First-principles data

At the PBE0@PBE level, epsilon-molybdic anhydride shows a calculated smallest direct gap of 4.964 eV. Experiment gives MoO3 (orthorhombic alpha-MoO3, Pnma) a smallest direct gap of 3.2 eV (nanostructure, diffuse reflectance spectroscopy).
According to PBE, Te5Se in P1, No. 1 has a cell volume per atom of 33.9 Å^3/atom.
According to PBE, ordered Si0.5Ge0.5 in P1, No. 1 has an a of 3.973 Å, a b lattice parameter of 6.526 Å and a c-axis lattice parameter of 7.416 Å.
According to PBE, the (010) surface of Pb6S5Se in C2/m (12.6 Å film) has a calculated smallest direct gap of 1.032 eV.
According to PBE, the (0001) surface of Sr3GaN3 in P63/m (13.4 Å film) has a calculated band gap E_g of 0.72 eV.
At the PBE level, Ti3IrSi4 in Pm shows a density of states N(E) averaged over approximately E_F ± 0.4 eV of 0.566 states/eV per atom.
At the PBE level, copper monoxide (CuO) in P4_2/mmc, No. 131 shows a density of states N(E) averaged over approximately E_F ± 0.2 eV of 0.543 states/eV per atom and an average v_F of 3.040 10⁵ m/s.
According to HSE06@PBE, ordered Mg0.25Zn0.75O in Cm, No. 8 has a calculated largest energy gap near the Fermi level of 3.021 eV and a calculated E_gap (HOMO-LUMO) of 3.021 eV. As measured, Mg0.25Zn0.75O (alloy, P63mc) has a band gap of 3.83 eV (film, optical absorption).